Calculated properties

formula & symmetry & system & observed & functional & remark & calculated smallest direct gap [eV] \\
\hline
tetragonal strontium lanthanum gallate & I4mm & (100)-plane biaxial strain: -1.5% & - & HSE06@PBE & - & 5.470 \\
NaYAsBr & R3m & at 2 GPa & - & PBEsol0 & - & 3.387 \\
rhombohedral K₃SbTe₄ & R3c & -2.4% strain applied along the [112̄0] axis & - & LAK & - & 0.826 \\
Pb3SeTe2 & P-6m2 & on the lattice of Ca3SeTe2 & - & rev-vdW-DF2 & - & 0.287 \\
orthorhombic GeO₆Si₂ & C222 & (001)-plane biaxial strain: -0.8% & - & DFT-PBEsol & - & 4.696 \\
SrLi4CTe & R3m & at 3 GPa & - & r2SCANh & - & 1.230 \\
normal spinel magnesium gallium oxide & - & - & - & PBEsol+D3 & - & 2.979 \\
trigonal ordered Sn₀.₁₂₅Si₀.₈₇₅C & P3m1 & -3% strain applied along the [112̄0] axis & - & HSE06@PBE & - & 2.941 \\
triclinic Cs₂Li₂O₄Si & P1̄ & - & - & HSE06@PBE & - & 5.541 \\
cubic lanthanum aluminum oxide & - & -3% strain applied along the [001] axis & unstrained LaAlO3 (R-3c): band gap 5.6 eV (single crystal, optical measurement) & PBEsol+D4 & - & 3.228 \\
Ag2ClBr & P4/nmm & - & - & PBE+D3 & - & 2.318 \\
trigonal ordered ScIn₀.₅Ga₀.₅O₃ & P3̄m1 & (0001)-plane biaxial strain: +0.8% & - & DFT-PBEsol & - & 2.062 \\
orthorhombic tin(II) selenide & Cmcm & - & SnSe (orthorhombic, Pnma): smallest direct gap 1.2 eV (300 K) & rVV10 & doubtful & 0.555 \\
orthorhombic HInO₂ & Pmn2₁ & (001)-plane biaxial strain: -3.6% & HInO2 (Pmn21): optical gap 3.7 eV (at an unstated temperature, by diffuse reflectance, on a powder) & PBE0@PBE & - & 4.148 \\
rhombohedral HgS₂Sn & R3m & - & - & rev-vdW-DF2 & - & 0.896 \\
CrSe2 & P63/mmc & -2% biaxial strain in the (0001) plane & CrSe2 (1H (trigonal prismatic) monolayer, P63/mmc): band gap 0.75 eV (monolayer, film, nanostructure, scanning tunneling spectroscopy) & rev-vdW-DF2 & - & 0.817 \\
GaN & P63/mmc & - & GaN (wurtzite, P63mc): band gap 3.42 eV & HSE06@PBE & - & 2.713 \\
tetragonal perovskite lead titanium oxide & - & - & - & PBEsol0 & - & 4.396 \\
GeSb₂Se₂Te₂ & - & freestanding sheet, biaxially strained in plane by +3.6% & - & HSE06@PBE & doubtful: the step to a band edge, which was taken from another method's bands, may not hold here & 0.878 \\
pyrochlore bismuth tin oxide & - & 1.5 GPa & - & HSE06@PBE & - & 4.140 \\
rhombohedral GaO₆Sc₃ & R3 & - & - & PBE0 & - & 7.212 \\
AuInCl4 & C2/m & at 1 GPa & - & GW (G0W0 from PBE) & - & 2.502 \\
LT-GePtTi & - & (001)-plane biaxial strain: -0.8% & - & DFT-PBE & - & 1.751 \\
tetragonal tin(IV) oxide & P4₂/mnm & lattice parameters set to TiO₂ values & unstrained SnO2 (P42/mnm): band gap 3.5 eV (approximate) & GW (G0W0 from PBE) & - & 5.016 \\